Calculated properties

## HfCo4Pt [No. 216]
HSE06 results
net moment: 1.11 μB per atom

## KCuCl2 [No. 122], under biaxial strain of -0.75% in the (001) plane
HSE06 results
theoretical band gap: 3.09 eV

## ordered Mg0.5Zn0.5BeSe2 [No. 111]
r2SCAN results
energy of formation: -0.99 eV per atom

## NiPt5Fe2 [No. 139]
r2SCAN results
lowest optical phonon at the zone centre (negative if imaginary): 58.81 cm⁻¹

## Hf2Zr2O [No. 164]
r2SCAN results
density: 9.841 g/cm³
mean distance to the nearest neighbour: 2.623 Å
lattice constant a: 3.223 Å
lattice constant c: 10.42 Å
mean distance from the O site to its 6 nearest neighbours: 2.308 Å

## MgLaAg2 [No. 166]
PET-OMAD-S (machine-learned potential) results
bulk modulus: 52 GPa

## Ag2CuSbSe4 [No. 121]
PBEsol results
density of states within about 0.2 eV of the Fermi level: 0.360 states/eV per atom
shear modulus (Hill average): 13.80 GPa
Young's modulus (Hill average): 38.42 GPa
elastic constant C11: 68.62 GPa
elastic constant C12: 51.65 GPa
elastic constant C13: 55.57 GPa

## NiAu2CuSn2 [Immm], +2.25% uniaxial strain along [001], other dimensions held
PET-OMat-S (machine-learned potential) results
energy relative to the unstrained cell: 4.664 meV/atom
uniaxial stress, positive in tension: 3.532 GPa

## Sr4CdPbP2As2 [No. 6]
LDA results
remark: doubtful: the gap is so narrow that the bands may be inverted
hole mass (harmonic mean over directions): 0.251 m_e

## CsAcF4 [No. 123], +2% axial strain in the [001] direction
PBEsol results
remark: without LO-TO splitting
top optical phonon: 344 cm⁻¹

## Nb2Fe [No. 140]
HISS results
density of states within about 0.2 eV of the Fermi level: 0.621 states/eV per atom

## RuNbCN [No. 38]
PBEsol results
volume: 10.3 Å³ per atom

## Nb6Cr [No. 12]
PBEsol results
remark: without LO-TO splitting
top optical phonon: 235 cm⁻¹

## AgAlSiS4 [No. 82]
r2SCAN results
remark: without LO-TO splitting
top optical phonon: 507 cm⁻¹

## Ag2GaAl2 [No. 164], at the lattice parameters of Pd2GaAl2
r2SCAN+D3(BJ) results
density of states within about 0.2 eV of the Fermi level: 0.250 states/eV per atom

## SbN9 [No. 148]
PET-OMat-S+D3(BJ) (machine-learned potential) results
lowest optical phonon at the zone centre (negative if imaginary): 64.09 cm⁻¹

## FeCoNi2 [No. 123], under biaxial strain of -2% in the (001) plane
PBEsol+DMFT results
largest lasting moment of a d shell in the paramagnet: 2.316 μB
largest instantaneous moment of a d shell: 2.622 μB

## LaHgAsO [No. 129]
HSE06 results
volume: 20.8 Å³ per atom

## In6NP5 [Pmm2]
PBEsol results
volume: 23.5 Å³ per atom

## TaAg2Al3 [No. 99]
MACE-MPA-0 (machine-learned potential) results
remark: doubtful: the cell is unstable against strain in DFT
shear modulus (Hill average): 26.86 GPa
Young's modulus (Hill average): 74.53 GPa
elastic constant C11: 183.3 GPa
elastic constant C12: 73.38 GPa
elastic constant C13: 85.07 GPa
elastic constant C33: 144.1 GPa

## CNH6F [No. 160]
PET-OMAD-S+D3(BJ) (machine-learned potential) results
remark: without LO-TO splitting
top optical phonon: 3035 cm⁻¹

## orthorhombic tin(II) selenide [No. 62], +6.75% shear deformation between [010] and [100]
rVV10 results
lowest optical phonon at the zone centre (negative if imaginary): 22.38 cm⁻¹

## Cs4ZnAsP [No. 160]
HSE06 results
density: 3.692 g/cm³
mean distance to the nearest neighbour: 3.054 Å
lattice constant a: 6.255 Å
lattice constant c: 28.00 Å
mean distance from As to its nearest neighbour: 2.314 Å
mean distance from P to its nearest neighbour: 2.215 Å

## Ta2Cu [No. 139]
r2SCAN results
density of states within about 0.2 eV of the Fermi level: 0.706 states/eV per atom
mean Fermi velocity: 4.999 10⁵ m/s

## TaRuAs [No. 216]
LDA results
remark: without LO-TO splitting
top optical phonon: 253 cm⁻¹

## SrLa2Te2F4 [I4/mmm]
optPBE-vdW results
remark: without LO-TO splitting
top optical phonon: 348 cm⁻¹

## Mo2PtCo [No. 25]
optPBE-vdW results
energy of formation: -0.14 eV per atom

## BaPdP [P-6m2]
PBEsol results
elastic Debye temperature: 254.4 K

## thallium lead triiodide (TlPbI3) [No. 148]
WC results
theoretical band gap: 2.17 eV
expt.: TlPbI3 (Cmcm): band gap = 2.25 eV (single crystal)

## BaHCl2 [No. 10]
PBEsol results
remark: doubtful
hole mass (harmonic mean over directions): 1.283 m_e

## NaLiTeO4 [No. 82], +1.6% axial strain in the [110] direction
PBEsol results
remark: without LO-TO splitting
top optical phonon: 769 cm⁻¹

## ZnAlBiS [No. 160]
PET-OMAD-S (machine-learned potential) results
volume: 25.5 Å³ per atom